With PET-OMAD-S (machine-learned potential), we obtain for W2C in Pnnm a volume of 12 Å³/atom.

With EAM (force field), we obtain for Ni2Cu3Al2 in R3m (remark: doubtful: it relaxed to a cell whose proportions differ from the given one's by over 8%) a volume of 13 Å³/atom.

With DFT (PBEsol), we obtain for ordered Ga0.5Al0.5P0.75As0.25 in Pm (ε_[100] = +2.4%, uniaxial) a volume of 21 Å³/atom.

Calculations on 21R-SiC (ε_[0001] = -0.5%, uniaxial) with DFT (PBEsol) yield a volume of 10 Å³/atom. In experiments on unstrained SiC (P3m1), the volume is 10.35 Å³/atom (diffraction).

With DFT (PBE), we obtain for K8Te3Se in Pm-3m a volume of 45 Å³/atom.

Calculations on RuCu3Al8 in C222 with DFT-LDA yield a volume of 14 Å³/atom.

With PBEsol+D3(BJ)-ATM, we obtain for ZnSe in P4/nmm a volume of 20 Å³/atom. As measured, ZnSe (F-43m) has a volume of 22.76 Å³/atom (diffraction).

Calculations on ordered Ta0.5Nb0.5Co3 in P4/mmm with PET-OMat-S (machine-learned potential) yield a volume of 12 Å³/atom.